First-principles data

1. KSnFI2 (space group P21/m), biaxial ε∥ = -3%, (001) plane: SevenNet-l3i5+D3(BJ) (machine-learned potential) cell volume per atom 31.3 Å^3/atom
2. Ga5PAs4 (space group I-4): PET-OMAD-S (machine-learned potential) lowest zone-centre optic mode frequency (negative when imaginary) 84.23 cm-1, average lattice thermal conductivity at 300 K 24.56 W m-1 K-1, κL perpendicular to c at 300 K 24.86 W m-1 K-1, lattice thermal conductivity κL along c at 300 K 23.98 W m-1 K-1, isotopically pure lattice thermal conductivity κ_pure at 300 K, averaged over x, y and z 24.87 W m-1 K-1; vs experimental value: GaP0.2As0.8 (alloy, F-43m): thermal conductivity 0.2 W/(cm K) (polycrystal, 273 K, Te-, Se- or Si-doped, n = 2-4e18 cm-3)
3. CsLi2TeI (space group I4mm): LDA (remark: doubtful) directionally averaged hole effective mass (harmonic mean) 0.982 m_0
4. ScS (space group P-6m2): PBEsol intrinsic resistivity at 300 K 55.0 micro-ohm cm; vs experimental value: ScS (Fm-3m): resistivity 20 μΩ cm (300 K)
5. MgY2ScN (space group P4/mmm): PBEsol cell volume per atom 20.9 Å^3/atom
6. Ni8N (space group Fm-3m): r2SCAN ΔHf 0.08 eV per atom
7. HfZrN2O (space group I4mm), +1.5% [110] uniaxial strain, lateral dimensions fixed: DD-r2SCANH calculated bandgap energy 3.27 eV
8. orthorhombic SiS2 (space group Ibam), -3% uniaxial strain along [100]: DD-RSH-CAM calculated minimum direct band gap 5.673 eV
9. ZrNbN2 (space group P-6), on the lattice of ZrWN2: HISS calculated bandgap energy 0.00 eV
10. Sc2ZnGeN4 (space group I-4), biaxial ε∥ = +1.6%, (110) plane: MACE-MPA-0 (machine-learned potential) energy relative to the unstrained structure 4.060 meV atom⁻¹, average in-plane stress (tensile positive) 3.138 GPa
11. TiAgSn (space group P63/mmc): r2SCAN intrinsic resistivity at 300 K 72.2 micro-ohm cm
12. LaAu4ZnIn (space group I-4m2): HSE06 cell volume per atom 20.2 Å^3/atom
13. MgBeGe2Sb4 (space group I-4): PBEsol elastic modulus C44 30.91 GPa, isotropic Poisson ratio (VRH) 0.289, aggregate compressional wave velocity VP 4.078 km s⁻¹, transverse sound velocity vt of the polycrystalline aggregate 2.221 km s⁻¹, Debye temperature from elastic constants 243.1 K
14. SrPdAg4 (space group P-6m2), biaxial ε∥ = -2%, (10-10) plane: r2SCAN cell volume per atom 20.4 Å^3/atom
15. Mn4Zn3GaPb4 (space group Amm2): r2SCAN (remark: not the ground state) ΔHf 0.04 eV per atom
16. Na4BaP2 (space group R-3m): B3PW91 cell volume per atom 25.6 Å^3/atom